DFT results

Calculations on ordered Ge0.75Sn0.25 [C2/m] (strained +1.5% in shear between [001] and [010]) with PBEsol yield a calculated E_gap of 0.00 eV.
Calculations on InAgAu2Sn2 [Immm] with PBE yield a D(E) averaged from about 0.2 eV below to about 0.2 eV above E_F of 0.424 states/eV per atom.
Calculations on SrTiO3 [R3m] with WC (remark: doubtful) yield a hole effective mass (harmonic mean over directions) of 1.118 m0.
With optB86b-vdW, we obtain for AuLi [Pm-3m] (in the PdLi lattice) (remark: doubtful) an average Fermi velocity of 8.899 10⁵ m/s.
Calculations on AlZrN2 [R-3m] with PET-MAD-S 1.6 (machine-learned potential) yield a bulk modulus B_0 of 239 GPa.
With rev-vdW-DF2, we obtain for ordered MoS0.25Se1.75 [Pm] (under biaxial strain of -1.5% in the (001) plane) a V/N of 19.7 Å³/atom.
With PBE, we obtain for ScBSe3 [I-4m2] (+1.5% biaxial strain in the (001) plane) an ε_zz (z normal to the (001) plane) of -0.531 %.
With PBEsol, we obtain for Al5BP6 [P3m1] an effective mass of electrons of 0.22 m0.
Calculations on NaLiTaNbO6 [R3] (+0.75% biaxial strain in the (0001) plane) with PBE yield a V/N of 11.9 Å³/atom.
Experimentally, LiBC (P63/mmc) has a = 2.75, c = 7.054 Å (Rietveld refinement of powder diffraction). Calculations on LiBC [P63/mmc] with PBE yield a lattice constant a of 2.749 Å, a lattice parameter c of 7.023 Å, a density of 2.151 g/cc and an average nearest-neighbor distance of 1.847 Å.
Calculations on LaAgV2O6 [P4/mmm] (at 8 GPa) with PBEsol (remark: doubtful) yield a spin polarization P close to the Fermi level of 9.89 %.
Experimentally, TiRu (Pm-3m) has a formation enthalpy of -154 kJ/mol (calorimetry). With PBEsol, we obtain for CsCl-type TiRu an E_form of -0.75 eV atom⁻¹.
Calculations on SrLaGaO4 [I4mm] (under biaxial strain of +1.5% in the (110) plane) with PBE+D3 (remark: doubtful) yield a hole effective mass (harmonic mean over directions) of 1.277 m0.
Calculations on LiMnRhO4 [Imma] (+2% uniaxial strain along [100]) with PBEsol yield a V/N of 10.2 Å³/atom.
With PET-MAD-S 1.6 (machine-learned potential), we obtain for a two-dimensional crystal of NbSe2 (in-plane strain: +2%, biaxial) a strain energy of 8.238 meV atom⁻¹ and an average in-plane stress σ_2D (+ tensile, − compressive) of 1.830 N/m.
Calculations on a two-dimensional crystal of Sn3S4Se2 (uniaxially strained in-plane by +1.5%, normal to a shortest lattice vector) with PBEsol yield a lattice constant a of 3.686 Å, a unit-cell parameter b of 19.45 Å, an average nearest-neighbor distance of 2.603 Å, a z_max − z_min of the atomic positions of 3.251 Å, a shortest Sn nearest-neighbour distance of 2.576 Å and a distance from Sn to its farthest first-shell neighbor of 2.713 Å.
With PBEsol, we obtain for ordered AlAs0.75P0.25 [P-43m] a Hill shear modulus of 39.51 GPa, a modulus of elasticity (Hill average) of 100.3 GPa, an elastic constant C11 of 108.0 GPa, an elastic constant C12 of 54.56 GPa and an elastic constant C44 of 51.37 GPa.
Calculations on BaPbSn2O6 [P4/mmm] (uniaxially strained by -0.8% along [110]) with PBEsol yield a strain energy of 0.683 meV atom⁻¹ and a σ_uniaxial (tensile > 0) of -1.866 GPa.
Calculations on Ti2S3O [Amm2] (uniaxially strained by -1.6% along [010]) with PET-OMat-S (machine-learned potential) yield a strain energy of 2.619 meV atom⁻¹ and a σ_uniaxial (tensile > 0) of -3.165 GPa.
With HSE03, we obtain for GaAlAs2 [Pmn21] (on the lattice of GaAlP2) a calculated smallest valence-to-conduction band gap at the same k-point of 1.753 eV.
Calculations on ordered K0.6Na0.4Cl [Immm] (uniaxial [010] strain of +1%, laterally clamped) with PBE yield a calculated E_gap of 4.93 eV.
Calculations on ordered Mg0.5Zn0.5Se [P3m1] with PBEsol yield a lattice constant a of 4.086 Å, a lattice parameter c of 6.711 Å, a density of 4.238 g/cc, an average nearest-neighbor distance of 2.475 Å, a shortest Zn nearest-neighbour distance of 2.444 Å and a distance from Zn to its farthest first-shell neighbor of 2.483 Å.
With PBEsol, we obtain for In6GaTe6Se [R3m] an E_form of -0.29 eV atom⁻¹.
With PBEsol, we obtain for ordered Ta0.5Nb0.5Re [C2/m] a D(E) averaged from about 0.2 eV below to about 0.2 eV above E_F of 0.556 states/eV per atom and an average Fermi velocity of 6.519 10⁵ m/s.
With PBEsol, we obtain for AlBN2 [P3m1] a static dielectric constant ε_0 of 10.3.
As measured, YInO3 (P63cm) has a highest zone-centre phonon of 611 cm⁻¹ (powder, 295 K, Raman). Calculations on YInO3 [R32] with PBEsol (remark: without LO-TO splitting) yield a highest phonon wavenumber at q = 0 (without LO–TO splitting) of 580 1/cm.
With PBE, we obtain for Ta3VO10 [Pm] a hole effective mass (harmonic mean over directions) of 3.182 m0.
Calculations on ordered Zn0.25Hg0.75Se0.125S0.125Te0.75 [R3m] with Stillinger-Weber (force field) yield a frequency of the lowest Γ-point optical mode (negative values denote imaginary frequencies) of 39.39 1/cm.
Calculations on SrCu2O3 [Cmmm] (-3% biaxial (001) strain at constant perpendicular cell length) with RPBE yield a D(E) averaged from about 0.2 eV below to about 0.2 eV above E_F of 0.317 states/eV per atom, a strain energy of 30.43 meV atom⁻¹ and an average in-plane stress (σ_xx + σ_yy)/2 (tensile > 0) of -12.13 GPa.
With r2SCAN, we obtain for Ru3Ir2Co [P-3m1] (uniaxially strained by +1.5% along [0001]) a calculated E_gap of 0.00 eV.
Calculations on HfZrN [Cmmm] (uniaxially strained by +1% along [010]) with optB86b-vdW yield a D(E) averaged from about 0.2 eV below to about 0.2 eV above E_F of 0.471 states/eV per atom.
With PBE, we obtain for La2SbF2Cl [P4mm] (in the La2AsF2Cl lattice) an average nearest-neighbor distance of 2.685 Å and an avg. NN distance at the Sb site (5 neighbors) of 3.121 Å.